Bi2Sb4Te5Se4, nanosheet
functional: PBEsol
ΔE_mix vs. isostructural 2D Bi2Sb4Te9 and 2D Bi2Sb4Se9: 11.67 meV atom⁻¹

TiTaSi4 in #38, Ge_Si (site 3 of 4), dopant: Ge, 12.5%
functional: rev-vdW-DF2
DOS near EF (about ±0.4 eV): 0.420 states/eV per atom

HfZrTi4N6 in #12
functional: MACE-MPA-0 (machine-learned potential)
lowest zone-center optical phonon frequency (negative if imaginary): 123.8 cm⁻¹

hafnium nitride in #194, V_Hf^{0}, in the nitrogen-rich limit, using a cell of 36 atoms
functional: PBEsol
E_form: 0.17 eV

InGa4As3Sb2 in #44, (010) surface, 8.5 Å thick
functional: PBE
CBM depth below vacuum: 4.15 eV

ordered W0.5Mo0.5N in #58, (100) surface, 9.9 Å thick
functional: PET-OMAD-S (machine-learned potential)
surface energy γ: 1.93 J/m²

zirconium nitride iodide in #166
functional: r2SCAN+D3(BJ)
a-axis lattice constant: 3.723 Å
lattice parameter c: 31.51 Å
experiment: a = 3.718, c = 31.381 Å (single crystal, single-crystal X-ray diffraction)

Ga2AlAs2Sb in #119, (100) surface, 6.3 Å thick
functional: MS2
remark: doubtful: the gap is so narrow that the bands may be crossed or inverted
calculated energy band gap: 0.14 eV

Fe3Ga, (111) film, about 8 Å thick, with Mn for the outermost Fe
functional: r2SCAN+rVV10
calculated energy band gap: 0.00 eV

CuZnSe2 in #160
functional: PW91
DOS near EF (about ±0.4 eV): 0.482 states/eV per atom

ordered Hf0.75Ti0.25O2 in #71, (010) surface, 10.1 Å thick
functional: PBE
calculated minimum direct band gap: 2.310 eV

RhIrO4 in Cmmm, (010) surface, 6.4 Å film
functional: PBE
remark: doubtful: it includes the strain energy of another functional's geometry
surface energy γ: 1.06 J/m²

ordered Hf0.5Ti0.5O2 in #13, (001) surface, 10.3 Å thick
functional: RPBE
CBM depth below vacuum: 3.69 eV

Pb3HgSeTe3 in #38
functional: PBE
remark: doubtful: it includes the strain energy of another functional's geometry
formation energy: -0.36 eV atom⁻¹

CaCd2P2 in #164, (11-20) surface, 8.5 Å thick
functional: r2SCAN
mean nearest-neighbour distance: 2.659 Å
slab thickness d between the centres of the outermost atoms: 6.629 Å
shortest interatomic distance: 2.589 Å

Li4ICl3 in Pm-3m
functional: PBE
⟨ε∞⟩: 3.211
polarization-averaged long-wavelength refractive index: 1.792
signed birefringence (nε − nω): 0.000